{"compound": "Hg3(BH4)2Te2", "space_group": "C2", "method": "HSE06", "calculated band gap [eV]": 3.28}
{"compound": "Mo5P3", "space_group": "Pmm2", "method": "r2SCAN+rVV10", "calculated band gap [eV]": 0.00}
{"compound": "AlO(NO3)", "space_group": "F-43m", "method": "HSE06", "calculated band gap [eV]": 2.55}
{"compound": "CuBS2", "space_group": "R-3m", "method": "r2SCAN", "calculated band gap [eV]": 0.00, "experiment": "CuBS2 (I-42d): optical gap 3.61 eV (at an unstated temperature, by diffuse reflectance, on a powder)"}